Simulation summary

Crystal & Symmetry & System & Functional & Remark & Result & experiment \\
\hline
Pt2PdNiSi4 & Pm, no. 6 & under biaxial strain of -2.4% in the (100) plane & DFT (PBE) & - & longest distance from Si to its first shell of neighbours 2.877 Å; strain normal to the (100) plane 2.625 % & - \\
fergusonite YNbO4 & C2/c & - & DFT (PBEsol) & - & lattice constant a 6.996 Å; lattice constant b 10.91 Å; lattice constant c 5.057 Å; density 5.630 g/cm³; mean distance to the nearest neighbour 1.952 Å; β of the conventional cell 131.3 ° & a = 7.645, b = 10.999, c = 5.317 Å (structure refinement by Weitzel & Schröcke, on the paper's own axes), density = 5.52 g/cm³ \\
In6PNAs4 & Pmm2, no. 25 & under biaxial strain of -1.2% in the (001) plane & GFN1-xTB (tight binding) & - & volume 25.1 Å³/atom & - \\
Ni2AuGe & Fm-3m, no. 225 & - & DFT (PBEsol) & - & volume 13.1 Å³/atom & - \\
ScGa2Al3N6 & P3m1 & - & HSEsol & - & computed smallest direct gap 3.824 eV & - \\
Au10SnBi & C2, no. 5 & - & MACE-MPA-0 (machine-learned potential) & - & formation energy 0.00 eV/atom & - \\
PbMnO2 & R-3m & - & r²SCAN+rVV10 & - & magnetic moment 1.00 μB/atom & - \\
AgCuIn & Cm, no. 8 & under biaxial strain of +3% in the (001) plane & DFT (PBEsol) & - & longest distance from Cu to its first shell of neighbours 3.451 Å; strain normal to the (001) plane -4.877 % & - \\
GaAlN2 & P3m1, no. 156 & [11-20] axis strained uniaxially by -1.5% & PET-MAD-S 1.6 (machine-learned potential) & - & energy relative to the unstrained cell 2.419 meV/atom; uniaxial stress, positive in tension -4.826 GPa & - \\
Cs4BiTaF12 & P-3m1, no. 164 & - & SevenNet-0+D3(BJ) (machine-learned potential) & without LO-TO splitting & highest zone-center phonon 653 cm-1 & - \\
Li3Al2 & R-3m, no. 166 & under biaxial strain of +3% in the (0001) plane & PET-MAD-S 1.6 (machine-learned potential) & - & energy relative to the unstrained cell 10.97 meV/atom; mean in-plane stress, positive in tension 3.365 GPa & - \\
RuCoNiSi6 & Imm2, no. 44 & under biaxial strain of +0.5% in the (001) plane & DFT (PBE) & - & computed band gap 0.00 eV & - \\
In4P3Sb & Amm2, no. 38 & [010] axis strained uniaxially by +1.2% & SevenNet-0 (machine-learned potential) & - & volume 29.0 Å³/atom & - \\
Ba4HfSnO8 & C2/m & - & WC & - & formation energy -3.04 eV/atom & - \\
PbSnO2 & P4mm & -1% uniaxial strain along [001] & PBE+D3(BJ) & without LO-TO splitting & highest zone-center phonon 428 cm-1 & - \\
B2 HfCo & Pm-3m & - & DFT (PBE) & - & lattice constant a 3.172 Å; density 12.35 g/cm³; mean distance to the nearest neighbour 2.747 Å & a = 3.165 Å (primitive cubic, powder, mechanically alloyed) \\